First-principles data

ScCu2InO4 (C2/m), +1% biaxial strain in the (010) plane
functional: PBEsol+U
volume: 13.5 Å³/atom

NbLi₂AsO₆ (R3, no. 146)
functional: PBE
volume: 10.7 Å³/atom

B₆N₅P (Amm2, no. 38)
functional: PBE+D3(BJ)
volume: 10.0 Å³/atom

NiCu2Zn (P4/mmm), +1.6% biaxial strain in the (001) plane
functional: CHGNet 0.3.0 (machine-learned potential)
volume: 12.0 Å³/atom
measured: unstrained NiCu2Zn (P4/mmm): volume 12.01 Å³/atom (diffraction)

Cu₄CoIrMoW (Amm2, no. 38), ε_biax = -1% in the (001) plane
functional: PET-OMat-S (machine-learned potential)
volume: 13.1 Å³/atom

YAP (AlYO₃)
functional: optB88-vdW
volume: 10.3 Å³/atom
measured: AlYO3 (P63/mmc): volume 12.34 Å³/atom (diffraction)

magnesium tungsten boride Mg₂WB₆ (P6/mmm, no. 191), ε_biax = +2% in the (0001) plane
functional: PET-OMat-S (machine-learned potential)
volume: 9.5 Å³/atom

indium gallium aluminum phosphide InGa₂AlP₄ (P-4m2, no. 115), +4.5% axial strain in the [001] direction
functional: PBEsol
volume: 21.8 Å³/atom